| Formula | Space group | System | Functional | Result | experiment |
|---|---|---|---|---|---|
| ordered W₀.₅Mo₀.₅O₃ | P4/mmm | 67% unlike-species pairs, P4/mmm ordering | r²SCAN+rVV10 | computed band gap 0.5 eV | - |
| Nb₅Hf₃N₈ | Fmm2 | -1.5% equibiaxial strain in (001) | PBEsol | volume 11 Å³/atom | - |
| SrHBr | P4/nmm | - | LDA | computed band gap 3.4 eV | - |
| Cd₄IrSr | Pmma | -1.5% equibiaxial strain in (001) | PET-MAD-S 1.6 (machine-learned potential) | energy relative to the unstrained cell 2.652 meV/atom; mean in-plane stress, positive in tension -1.208 GPa | - |
| NbTi3Se8 | P-4m2 | at 1 GPa | PBEsol | computed band gap 0.0 eV | - |
| cubic LaAlO3 | Pm-3m | +2% biaxial strain in the (001) plane | r2SCAN | computed band gap 3.6 eV | unstrained LaAlO3 (perovskite): band gap 5.6 eV (d-state bandgap) |
| W₃GeSi₅ | Fmm2 | pressure: 10 GPa | PBEsol | lattice constant a 4.489 Å; lattice constant b 13.47 Å; lattice constant c 7.783 Å; density 10.79 g/cm³; mean distance to the nearest neighbour 2.566 Å; shortest distance from Ge to its first shell of neighbours 2.591 Å | - |
| Ni₂PtHfSi₄ | Pm | - | PBEsol | energy of formation -0.5 eV/atom | - |
| La₂CaS₄ | I-42d | +2% (001) biaxial strain, out-of-plane dimension fixed | PBEsol | mean electron mass 0.62 m_e | - |
| ZrSiO4 | P-4m2 | - | MACE-MPA-0 (machine-learned potential) | volume 11 Å³/atom | ZrSiO4 (I41/amd): volume 10.91 Å³/atom (diffraction) |
| ZrSc₂SrO₆ | R32 | - | PBE | density 4.665 g/cm³; mean distance to the nearest neighbour 2.055 Å; lattice constant a 5.672 Å; lattice constant c 13.98 Å; mean distance from the Zr site to its 3 nearest neighbours 2.004 Å | - |
| InCdCuO₃ | P3m1 | pressure: 5 GPa | r2SCAN | lattice constant a 3.278 Å; lattice constant c 7.668 Å; density 7.883 g/cm³; mean distance to the nearest neighbour 2.187 Å; shortest distance from O to its first shell of neighbours 2.122 Å; longest distance from O to its first shell of neighbours 2.464 Å | - |